DFT results

With PET-OMat-S (machine-learned potential), we obtain for trigonal AgCuAl in P3m1 a mean atomic volume of 15.1 Å³ per atom.
With MACE-MPA-0 (machine-learned potential), we obtain for B3 aluminum antimonide (uniaxial strain ∥ [110]: -3%) a mean atomic volume of 29.5 Å³ per atom. Measurements on unstrained AlSb (F-43m) find a volume of 28.86 Å³/atom (diffraction).
With rSCAN, we obtain for hexagonal TiNbN₂ in P-6m2 a mean atomic volume of 10.3 Å³ per atom.
With PET-MAD-S 1.6 (machine-learned potential), we obtain for TaNi2 in I4/mmm (+1% uniaxial strain along [110]) a mean atomic volume of 13.0 Å³ per atom. In the lab, unstrained TaNi2 (I4/mmm) shows a volume of 13.11 Å³/atom (diffraction).
Calculations on cubic dicalcium silicide with SCAN yield a mean atomic volume of 30.5 Å³ per atom.
Calculations on trigonal GaAl₂N₃ in P3m1 (-1% (0001) biaxial strain) with DFT (PBEsol) yield a mean atomic volume of 10.6 Å³ per atom.
With vdW-DF-cx, we obtain for half-Heusler ScNiSb (+1.5% (001) biaxial strain) a mean atomic volume of 19.0 Å³ per atom.
Calculations on cubic elemental silver in Fm-3m (-0.75% (001) biaxial strain) with SCC-DFTB (tight binding) (remark: doubtful: the k-mesh, or the interpolation on it, may be too coarse) yield a mean atomic volume of 19.3 Å³ per atom. As measured, unstrained Ag (Fm-3m) has a volume of 16.87 Å³/atom (diffraction).
With EAM (force field), we obtain for B2 nickel monoaluminide a mean atomic volume of 11.4 Å³ per atom. When it is measured, the volume is 11.96 Å³/atom (diffraction).
With LAK, we obtain for damiaoite (PtIn₂) a mean atomic volume of 23.2 Å³ per atom. Measurements on it find a volume of 21.37 Å³/atom (diffraction).
Calculations on Ga3PSb2 in Imm2 with DFT (LDA) yield a mean atomic volume of 24.9 Å³ per atom.
Calculations on rhombohedral CaHgO₂ in R-3m with DFT (LDA) yield a mean atomic volume of 16.2 Å³ per atom.
Calculations on tetragonal TaTiC₂ in P4/mmm with DFT (LDA) yield a mean atomic volume of 10.3 Å³ per atom.
With PET-OMAD-S (machine-learned potential), we obtain for cubic PtCu₂ in Fd-3m a mean atomic volume of 12.4 Å³ per atom.
With DFT (PBEsol), we obtain for NiAs-type ScTe in P63/mmc a mean atomic volume of 24.6 Å³ per atom.
With DFT (LDA), we obtain for Na2HgO2 in I4/mmm (at 7.5 GPa) a mean atomic volume of 13.0 Å³ per atom. Experiment gives Na2HgO2 (I4/mmm) at ambient pressure a volume of 15.58 Å³/atom (diffraction).
With GFN1-xTB (tight binding), we obtain for tetragonal GaAl₂P₃ in I-4m2 (uniaxial strain ∥ [001]: -0.8%) a mean atomic volume of 21.7 Å³ per atom.
Calculations on CrB-type NbB in Cmcm with MACE-MPA-0 (machine-learned potential) yield a mean atomic volume of 11.5 Å³ per atom. In the lab, it shows a volume of 11.39 Å³/atom (diffraction).
Calculations on β-cristobalite silicon dioxide in I-42d (+2.25% (001) biaxial strain) with PBE+D3(BJ) yield a mean atomic volume of 13.9 Å³ per atom. Experimentally, unstrained SiO2 (P3221) has a volume of 12.56 Å³/atom (298 K, diffraction).
Calculations on tetragonal Ti₂Cd in I4/mmm with DFT (LDA) yield a mean atomic volume of 16.9 Å³ per atom. In experiments on it, the volume is 18.36 Å³/atom (diffraction).
With PET-OMat-S (machine-learned potential), we obtain for cubic Sn₂SiO₄ in Fd-3m a mean atomic volume of 14.3 Å³ per atom.
Calculations on tetragonal HfTaNbN₃ in I4mm with DFT (r2SCAN) yield a mean atomic volume of 11.1 Å³ per atom.
With r2SCAN+rVV10, we obtain for cubic ordered K₀.₂₅Na₀.₇₅Br in Pm-3m a mean atomic volume of 28.2 Å³ per atom.
Calculations on trigonal ordered Cd₀.₅Mg₀.₅Se in P3m1 with DFT (PBEsol) yield a mean atomic volume of 27.2 Å³ per atom.